CsTeO4 in I41/amd by PBE+D3(BJ) -> density of states within about 0.4 eV of the Fermi energy 0.838 states/eV per atom
In3AlP4 in Cm, (010) surface, 10.3 Å film by PBEsol (remark: doubtful: it includes the strain energy of another functional's geometry) -> surface energy σ 0.73 J/m^2
ordered Hf0.75Zr0.25O2 in I-42m, vanadium incorporated on the Hf sublattice (site 2 of 2), 1 in 6 by PBEsol -> net magnetic moment of the simulation cell (spin only) 0.999 Bohr magnetons, maximum atom-resolved spin moment 0.924 Bohr magnetons
WSSe in R3m, sheet, 3 layers by PBE+D3(BJ) -> cleaving energy 0.66 J/m^2
IrCuAl4 in I422, (100)-oriented surface, 6.0 Å film by PBE -> work function 4.12 eV
ordered Sn0.25Si0.75C in P-43m, Al incorporated on the Sn sublattice, 1 in 8 by LDA -> maximum atom-resolved spin moment 0.035 Bohr magnetons
ZrVF6 in I4/mmm, W incorporated on the vanadium sublattice, 1 in 4 by r2SCAN (remark: doubtful: it includes the strain energy of another functional's geometry) -> substitutional energy 6.57 eV
NiAl2 in P-3m1 by PBEsol -> unit cell dimension a 2.781 Å, c-axis lattice parameter 6.052 Å
GaSe in P63/mmc, (10-10)-oriented surface, 6.5 Å film by PBE -> work function 4.74 eV; vs experiment: GaSe (P-6m2): work function 5.2 eV (ultraviolet photoemission in ultrahigh vacuum)
V4GaS8 in F-43m, (001) surface, 4.8 Å film by LDA (remark: doubtful: it includes the strain energy of another functional's geometry) -> surface energy σ 0.66 J/m^2
InOBr in Pmmn, 2D form, 2 layers by PET-OMat-S+D3(BJ) (machine-learned potential) -> cleaving energy 0.21 J/m^2
ZrSi2 in Cmcm, (001) surface, 7.3 Å film by r2SCAN -> work function 4.34 eV; vs experiment: ZrSi2 (Cmcm): work function 3.95 eV
In6PAs4Sb in Pm, neutral missing In atom (next to 2 As and 2 P), 24-atom cell by r2SCAN -> calculated energy separation between the highest filled and lowest empty states 0.000 eV
Mo3Se2S4, neutral S antisite on the Se site in a sheet, 36-atom cell by HSE06 (remark: doubtful) -> CBM depth below vacuum 4.01 eV
ordered PbS0.5Se0.5 in Pmn21 by PBEsol -> unit cell dimension a 4.237 Å, lattice constant b 12.01 Å, c-axis lattice parameter 4.243 Å, crystallographic density Dx 8.080 g/cm³, mean NN distance 2.947 Å, minimum interatomic distance 2.922 Å
zircon (ZrSiO4), (100)-oriented surface, 9.9 Å film by rigid-ion Morse (force field) -> surface energy σ 1.86 J/m^2
WMoO6 in P4cc, neutral W vacancy, 32-atom cell by PBE -> avg. 1NN radial relaxation around the defect (+ outward, − inward) 0.082 Å, displacement d_max of the most displaced host atom 0.207 Å
Lu4ScGaAl2O12 in R3 by MACE-MPA-0 (machine-learned potential) -> E_f -3.33 eV per atom
GeSi5 in I-4m2, neutral Si vacancy (site 1 of 3), 30-atom cell, Ge-rich by PET-MAD-S 1.6 (machine-learned potential) -> energy of formation 4.01 eV
ZrSe2 in Pca21, (100)-oriented surface, 10.0 Å film by PBEsol -> surface energy σ 0.86 J/m^2
ZrSnS2Se2 in P2/m, sheet, 2 layers by PBE+D3(BJ) -> mean NN distance 2.612 Å, distance between the outermost atomic planes 9.188 Å, average interlayer distance d 5.936 Å
In4Se3S in P3m1, neutral S-on-Se antisite (site 1 of 3), 32-atom cell by HSE06@PBE -> calculated largest gap near EF 1.130 eV, calculated energy separation between the highest filled and lowest empty states 1.130 eV
ordered SnS0.5Se0.5 in R-3m, (11-20)-oriented surface, 8.3 Å film by PBEsol -> surface energy σ 0.28 J/m^2
ordered Ga0.4Al0.6 in C2/m, (010)-oriented surface, 10.3 Å film by PBEsol -> work function 4.12 eV
HfZrSnS6 in P3m1, neutral Sn interstitial, 36-atom cell by PBE+D3(BJ) -> calculated largest gap near EF 0.318 eV, calculated energy separation between the highest filled and lowest empty states 0.000 eV
MoAg in P21/m, (010)-oriented surface, 10.2 Å film by PET-OMat-S (machine-learned potential) -> surface energy σ 1.75 J/m^2
BiSbTe3 in P2/m, 2D form, 2 layers by PBE+D3(BJ) (remark: doubtful) -> cleaving energy 0.36 J/m^2
Pb2STe in R-3m, (11-20) surface, 8.7 Å film by LDA -> E_vac − E_VBM 4.91 eV
beta-GaS in P63/mmc, sheet, 1 layer by revPBE+D3(BJ) -> average electron effective mass 0.52 m_0
In2GaAs2Sb in Imm2, (100)-oriented surface, 6.5 Å film by PBEsol -> E_vac − E_VBM 4.89 eV
LiPd2Cu in Fm-3m, (110) surface, 6.4 Å film by PBE (remark: doubtful) -> density of states within about 0.2 eV of the Fermi energy 0.546 states/eV per atom
Cs2MnTe2 in C2/c by r2SCAN+rVV10 -> maximum atom-resolved spin moment 4.350 Bohr magnetons